First-principles data

Calculations on 10H-carborundum (P3m1) with Tersoff (force field) yield a cell volume per atom of 10.1 Å³ per atom. In experiments on it, the volume is 10.34 Å³/atom (diffraction).
With MACE-MPA-0 (machine-learned potential), we obtain for Ge1 Si1 Ta6 (Pm-3) ((001)-plane biaxial strain: +2%) a cell volume per atom of 16.9 Å³ per atom.
With Stillinger-Weber (force field), we obtain for ZnCd3S4 (Pm) (P1 order with 42% unlike pairs) a cell volume per atom of 23.5 Å³ per atom.
With GGA-PBE, we obtain for Al8 Cr1 W1 (C2/m) a cell volume per atom of 15.1 Å³ per atom.
With r²SCAN, we obtain for InAlSbAs (P3m1) a cell volume per atom of 28.9 Å³ per atom.
Calculations on face-centered cubic elemental magnesium with r2SCAN+D4 yield a cell volume per atom of 22.5 Å³ per atom. Experiment gives Mg (P63/mmc) a volume of 23.79 Å³/atom (diffraction).
Calculations on B7 N8 Sc1 (Imm2) with rev-vdW-DF2 yield a cell volume per atom of 9.6 Å³ per atom.
Calculations on Au1 In1 O2 (P3m1) with GGA-PBEsol yield a cell volume per atom of 16.5 Å³ per atom.
With PET-OMAD-S (machine-learned potential), we obtain for M'-YTaO4 (P2/c) (-0.5% uniaxial strain along [010]) a cell volume per atom of 12.1 Å³ per atom. Experimentally, unstrained YTaO4 (P2/c) has a volume of 12.21 Å³/atom (diffraction).
Calculations on ZrTiSe4 (P-4m2) (at 1 GPa) with PET-OMAD-S (machine-learned potential) yield a cell volume per atom of 21.7 Å³ per atom. Experimentally, ZrTiSe4 (P2/m) at ambient pressure has a volume of 23.13 Å³/atom (diffraction).
Calculations on L12 NbZn3 (Pm-3m) with WC yield a cell volume per atom of 14.5 Å³ per atom. In experiments on NbZn3 (Pm-3m), the volume is 15.22 Å³/atom (diffraction).
Calculations on 2H-gallium monoarsenide ((0001)-plane biaxial strain: -0.75%) with GGA-PBEsol yield a cell volume per atom of 22.7 Å³ per atom. Experiment gives unstrained GaAs (F-43m) a volume of 22.59 Å³/atom (diffraction).
Calculations on rock-salt zirconium(III) nitride (Fm-3m) with SevenNet-l3i5 (machine-learned potential) yield a cell volume per atom of 12.3 Å³ per atom. Measurements on ZrN (Fm-3m) find a volume of 11.99 Å³/atom (diffraction).
Calculations on Cu2 O4 Si1 (I-42m) with r²SCAN (remark: not the ground state) yield a cell volume per atom of 11.4 Å³ per atom.
With PET-OMAD-S+D3(BJ) (machine-learned potential), we obtain for C5 Si4 Sn1 (R3m) a cell volume per atom of 11.2 Å³ per atom.
With DFT-LDA, we obtain for Ba1 O6 Sr1 Zr2 (P4/mmm) ((001)-plane biaxial strain: -4.5%) a cell volume per atom of 13.0 Å³ per atom.
Calculations on cadmium indium selenide (Ama2) with GGA-PBE yield a cell volume per atom of 30.5 Å³ per atom.
Calculations on Au3 In1 Sb1 (P2/m) with GGA-PBEsol yield a cell volume per atom of 21.6 Å³ per atom.
With PET-OMat-S (machine-learned potential), we obtain for Cu2PdSn (Fm-3m) a cell volume per atom of 15.1 Å³ per atom.
Calculations on C1 Hf1 Si1 W1 (R3m) ((0001)-plane biaxial strain: +1.6%) with PET-MAD-S 1.6 (machine-learned potential) yield a cell volume per atom of 14.3 Å³ per atom.
With GGA-PBE, we obtain for Al1 B1 N2 (R3m) ((0001)-plane biaxial strain: -1%) a cell volume per atom of 8.2 Å³ per atom.
Calculations on lithium aluminium oxide (R3m) with rigid-ion Morse (force field) yield a cell volume per atom of 8.8 Å³ per atom. When LiAlO2 (P41212) is measured, the volume is 10.43 Å³/atom (345 K, diffraction).
Calculations on RbAlO2 (Fd-3m) with GGA-PBE yield a cell volume per atom of 16.8 Å³ per atom. Experimentally, RbAlO2 (Fd-3m) has a volume of 15.47 Å³/atom (diffraction).
Calculations on InGaS3 (R3c) with r²SCAN yield a cell volume per atom of 20.2 Å³ per atom.
Calculations on As1 Ge1 P1 Pb1 (R3m) (P = 2 GPa) with PET-MAD-S 1.6+D3(BJ) (machine-learned potential) yield a cell volume per atom of 27.1 Å³ per atom.
With CHGNet 0.3.0 (machine-learned potential), we obtain for cubic perovskite lead(II) titanate a cell volume per atom of 12.6 Å³ per atom. When PbTiO3 (P4mm) is measured, the volume is 12.66 Å³/atom (90 K, diffraction).
Calculations on half-Heusler TiNiSb with LAK yield a cell volume per atom of 17.9 Å³ per atom. Experimentally, it has a volume of 16.87 Å³/atom (diffraction).
Calculations on yttrium monoaluminate (Cc) with BLYP yield a cell volume per atom of 15.6 Å³ per atom. Measurements on YAlO3 (P63/mmc) find a volume of 12.34 Å³/atom (diffraction).
With GFN1-xTB (tight binding), we obtain for diamond-cubic Ge (Fd-3m) a cell volume per atom of 24.4 Å³ per atom. As measured, it has a volume of 22.63 Å³/atom (diffraction).
Calculations on elemental bismuth-II with PET-OMAD-S (machine-learned potential) (remark: doubtful: it relaxed to a cell whose proportions differ from the given one's by over 8%) yield a cell volume per atom of 32.0 Å³ per atom. When Bi (R-3m) is measured, the volume is 34.99 Å³/atom (4 K, diffraction).
With MACE-MPA-0 (machine-learned potential), we obtain for Sr3Fe2O5Br2 (I4/mmm) a cell volume per atom of 17.6 Å³ per atom. In experiments on it, the volume is 16.56 Å³/atom (diffraction).
Calculations on Si2 Sn1 (Imm2) with GGA-PBEsol yield a cell volume per atom of 24.4 Å³ per atom.